formula  space group  case  functional  cell volume per atom [Å³ per atom]  measured
TiTa3Nb2C3  Cm, no. 8  +2% (001) biaxial strain  DFT-r2SCAN  14.2  -
Rb3TaO8  I-42m, no. 121  -  SevenNet-l3i5+D3(BJ) (machine-learned potential)  17.0  volume 16.76 Å³/atom (diffraction)
V2Te3  R-3, no. 148  -1% (0001) biaxial strain  PET-OMat-S (machine-learned potential)  24.8  -
K2Cr2Sb2O7  C2/m, no. 12  -  PBE+U  19.8  -
AgCuN  P63/mmc, no. 194  -  PET-OMat-S (machine-learned potential)  13.1  -
InPbS  R-3m  at 2 GPa  DFT (LDA)  25.8  -
NiSi2  I4/mcm, no. 140  -  DFT (LDA)  11.9  NiSi2 (Fm-3m): volume 13.17 Å³/atom (diffraction)
alpha-quartz SiO2  P3121, no. 152  -  non-SCC DFTB (tight binding)  12.3  volume 12.56 Å³/atom (diffraction)
L11 CuNi  -  -  SevenNet-0 (machine-learned potential)  11.2  -
WMoS3Se  P3m1  at 3 GPa  rev-vdW-DF2  17.7  -
VTiSi2  Cmmm, no. 65  -  MACE-MPA-0 (machine-learned potential)  13.7  -
Ag4InGe  P-6m2  -  DFT-PBE  19.2  -